According to r²SCAN, Ba2O8Si2Ti (No. 100) has a V/N of 14.7 Å3/atom. As measured, Ba2O8Si2Ti (P4bm) has a volume of 14.57 Å³/atom (diffraction).

At the r2SCAN+rVV10 level, wurtzite BeO (P63mc) shows a V/N of 6.8 Å3/atom. As measured, it has a volume of 6.90 Å³/atom (diffraction).

According to r2SCAN+U, double perovskite FeO6SbSr2 (No. 14) has a V/N of 12.5 Å3/atom.

According to r2SCAN+rVV10, Na3LuI6 (C2) has a V/N of 36.9 Å3/atom.